We ran GGA-PBE on hexagonal Lu2Mn3Co4C3 (space group P6/mmm) and found that its largest spin moment on one atom is 1.770 μB.
When tetragonal Ba3Au2O6 (space group I4/mmm) is calculated with HSEsol, the calculated band gap is 0.00 eV.
When cubic Cr3Ge (space group Pm-3m) ((111)-plane biaxial strain: -1.5%) is calculated with MACE-MPA-0 (machine-learned potential), the energy relative to the unstrained cell is 5.419 meV/atom and the mean in-plane stress, positive in tension is -4.876 GPa.
When rhombohedral Mo6SnS8 (space group R-3) (-1.6% uniaxial deformation along [0001]) is calculated with GGA-PBEsol, the lattice constant a is 9.114 Å, the lattice constant c is 11.15 Å, the density is 5.906 g/cm³, the mean distance to the nearest neighbour is 2.408 Å, the shortest distance from Mo to its first shell of neighbours is 2.369 Å and the longest distance from Mo to its first shell of neighbours is 2.737 Å. As measured, unstrained Mo6SnS8 (R-3) has a = 9.206, c = 11.364 Å (diffraction).